Computed values

PET-OMat-S (machine-learned potential) gives Ga₄AlBN₆ (P3m1) a formation energy of -0.60 eV atom⁻¹.
DFT (LDA) predicts that HfPtSe₄ (C2/m) has a formation energy of -0.77 eV atom⁻¹.
rVV10 predicts that a nanosheet of ordered Hf₀.₅Zr₀.₅Se₂ has an ionisation energy of 5.46 eV.
optB88-vdW gives ordered LaCl₁.₅I₁.₅ (Amm2) (-1.5% uniaxial strain parallel to [100]) a volume of 32.3 Å3/atom.
AM05 predicts that GeTe (P6₃/mmc) has a Fermi-level density of states of 0.164 states/eV per atom and an average electron speed at the Fermi level of 6.133 10⁵ m/s.
WC gives Si2N2O (Cmc21) (+3% biaxial strain in the (001) plane) (remark: doubtful: it includes the strain energy of another functional's geometry) an E(ε) − E(0) of 25.65 meV/atom.
DFT-PBE predicts that GePb3 (P-4m2) has a formation energy of 0.28 eV atom⁻¹.
DFT-PBEsol gives NaSn₂As₂ (R3̄m) (-1.2% uniaxial strain parallel to [11̄00]) a unit-cell parameter c of 27.55 Å, a density of 5.395 g/cm³, an average nearest-neighbor distance of 2.750 Å, a d_min(Na–first shell) of 3.061 Å, a longest Na–X distance (X = first-shell neighbor) of 3.076 Å and a strain averaged over the two transverse directions of 0.378 %. As measured, unstrained NaSn2As2 (trigonal layered, SnAs bilayers, R-3m) has a = 4.004, c = 27.594 Å (hexagonal setting, powder XRD).
DFT-PBEsol predicts that ordered Na₂MgSe₀.₅S₁.₅ (Fmm2) (+1.5% uniaxial strain parallel to [010]) (remark: without LO-TO splitting) has an ω_max(Γ) of 325 1/cm.
DFT-PBEsol predicts that Sc2InGaO6 (R3) has a formation energy of -2.69 eV atom⁻¹.
PET-MAD-S 1.6 (machine-learned potential) predicts that ordered Ge₀.₇₅Si₀.₂₅ (C2/m) (-1% isotropic strain within the (001) plane) has a minimum optical phonon frequency ω_min at the Γ point (imaginary modes negative) of 67.06 1/cm.
DFT (LDA) gives Li₂ZrMoO₆ (R3̄) a cell length a of 5.057 Å, a unit-cell parameter c of 14.18 Å, a density of 4.714 g/cm³ and an average nearest-neighbor distance of 1.929 Å.
non-SCC DFTB (tight binding) predicts that C (R-3) has an elastic constant C33 of 804.9 GPa, an elastic constant C44 of 390.7 GPa, a Poisson's ratio (Voigt–Reuss–Hill average) of 0.071, an empirically predicted hardness HV of 63.08 GPa, a polycrystalline longitudinal sound velocity of 16.16 km s⁻¹ and a transverse wave speed cT in a polycrystalline solid of 10.98 km s⁻¹. In the lab, C (diamond, Fd-3m) shows a Poisson's ratio of 0.07 (indenter), a longitudinal speed of sound of 18350 m/s, or 18.35 km/s (293 K) and a transverse speed of sound of 12.8 km/s. In the lab, C (phase not stated) shows a Vickers hardness of 8000 kgf/mm².
DFT-PBE gives C₅SnN₈ (I4̄) a theoretical VBM–CBM gap of 1.07 eV.
DFT-PBEsol predicts that zinc blende InP has a density of 4.778 g/cm³, an average nearest-neighbor distance of 2.543 Å, a cell length a of 5.874 Å and a mean bond length between the In site and its 4 nearest neighbours of 2.543 Å. Experimentally, it has a density of 4.78 g/cm³ (zincblende) and a = 5.869 Å (cubic).
MACE-MPA-0 (machine-learned potential) predicts that Hf3Nb2Se10 (I4/mmm) has a formation energy of -0.74 eV atom⁻¹.
DFT (r2SCAN) predicts that ordered ZnS₀.₅Se₀.₃₇₅Te₀.₁₂₅ (P3m1) has an electron band mass of 0.16 m_0.
DFT (r2SCAN) gives Sr₃VCrO₆ (C2/c) a maximum spin magnetic moment on a single atom of 2.770 μB.
MACE-MPA-0 (machine-learned potential) gives Mn₂Fe₄CdGe (R3̄m) (remark: without LO-TO splitting) an ω_max(Γ) of 276 1/cm.
DFT-PBE predicts that Ga2AlP2Sb (P3m1) (on the lattice of Ga2AlAs2Sb) (remark: without LO-TO splitting) has an ω_max(Γ) of 377 1/cm.
DFT-PBEsol predicts that a nanosheet of TiSnS₄ (remark: doubtful) has a vacuum work function of 6.31 eV.
DFT-PBEsol predicts that BiAlO₃ (R3m) has a theoretical VBM–CBM gap of 2.46 eV.
revTPSS predicts that LiBiO3 (R-3) (on the lattice of LiNbO3) has an electron band mass of 0.35 m_0.
PET-OMat-S (machine-learned potential) gives spinel MnIn₂O₄ a minimum optical phonon frequency ω_min at the Γ point (imaginary modes negative) of 79.52 1/cm.
DFT-PBE gives orthorhombic LaInO3 (Pnma) (+0.75% uniaxial strain along [010]) an electron band mass of 0.48 m_0.
DFT (r2SCAN) gives ideal beta-cristobalite GeO₂ a volume of 20.7 Å3/atom. As measured, GeO2 (P42/mnm) has a volume of 9.26 Å³/atom (diffraction).
hybrid DFT (HSE06) gives ordered Sn₀.₅Si₀.₅C (P3m1) (+1.2% isotropic strain within the (0001) plane) a theoretical VBM–CBM gap of 1.97 eV.
non-SCC DFTB (tight binding) gives alpha-quartz SiO₂ (-3% isotropic strain within the (0001) plane) an E(ε) − E(0) of 5.683 meV/atom and an average in-plane stress (tensile positive) of -2.629 GPa.
DFT (LDA) predicts that antiperovskite Cr₃GaN ((001)-plane biaxial strain: +2%, cell clamped out of plane) has a theoretical VBM–CBM gap of 0.00 eV.
HSEsol gives ordered InP₀.₅As₀.₅ (P3m1) a theoretical minimum direct energy gap of 0.653 eV.
DFT-PBE gives CoNi₃Si₄ (R3) ((0001)-plane biaxial strain: +2%, cell clamped out of plane) a near-Fermi-level density of states (DOS, window half-width ≈ 0.2 eV) of 0.347 states/eV per atom, an E(ε) − E(0) of 11.68 meV/atom and an average in-plane stress (tensile positive) of 7.812 GPa.
r²SCANh predicts that W₂MoSi₆ (C222) (+0.8% isotropic strain within the (100) plane) has a theoretical VBM–CBM gap of 0.43 eV.